According to PBEsol, PtCu in P4/nmm (lattice fixed to that of PtAu) (remark: doubtful) has a Drude plasma frequency for light polarized along c of 4.153 eV. Experiment gives unstrained Co2FeSi (Fm-3m) a saturation moment per atom of 1.482 μB (powder, 4.2 K, SQUID magnetometry). At the r²SCAN level, Co₂FeSi in Fm-3m ((001) plane strained biaxially by +2.25%, remaining dimensions unchanged) shows a net magnetic moment μ of 1.50 μB per atom. According to PBEsol, In₅AlP₄As₂ in P3m1 (lattice fixed to that of Ga₅AlP₄As₂) (remark: doubtful: the gap is so narrow that the bands may be crossed or inverted) has a calculated lowest direct bandgap of 0.300 eV. At the r²SCAN level, Ba2AlNbO6 in Fm-3m (remark: without LO-TO splitting) shows a highest-frequency Γ mode without LO–TO splitting of 762 cm-1. According to r²SCAN, HfTiN in P4/nmm has an atomic volume of 13.7 A^3/atom. According to r2SCAN+D3(BJ)-ATM, InGa₂B₂As₅ in Imm2 has a ΔE_f of -0.13 eV per atom. According to r2SCAN+D3(BJ), C₂Cl₄S₂ in P2₁/c (remark: without LO-TO splitting) has a highest-frequency Γ mode without LO–TO splitting of 835 cm-1. At the rVV10 level, HfSSe in P3m1 (-1% biaxial strain in the (0001) plane) shows a calculated E_g of 0.19 eV. According to HSE06, In₂SnI₄ in C2/m has an atomic volume of 46.6 A^3/atom. At the PBEsol level, Rb₂Mg₂SbBi in P4mm shows a bulk modulus K of 21 GPa. At the PBEsol level, LiAlS₂ in I-42d (remark: without LO-TO splitting) shows a highest-frequency Γ mode without LO–TO splitting of 436 cm-1. According to HSE06, VSi₂C₃ in P3m1 has a calculated E_g of 0.00 eV. According to r²SCAN, Cs5AgCl4 in I4/mmm has a frequency of the lowest Γ-point optical mode (negative values denote imaginary frequencies) of 14.95 cm-1, a mean high-frequency relative permittivity of 2.874 and a zero-frequency electronic refractive index (directional average) of 1.695. At the rigid-ion Morse (force field) level, SiO₂ in Ibam ((010) plane strained biaxially by -3.6%, remaining dimensions unchanged) shows an E(ε) − E(0) of 18.93 meV atom⁻¹ and a ⟨σ_∥⟩ (tension positive) of -7.735 GPa. According to HSE06, Ca₂CrMoO₈ in I-4m2 (remark: doubtful: it includes the strain energy of another functional's geometry) has an alloy formation enthalpy from the I41/amd parent compounds CaCrO₄ and CaMoO₄ of -0.520 meV atom⁻¹. At the OFR2 level, CsNaLiAs in R3m shows a ΔE_f of -0.49 eV per atom.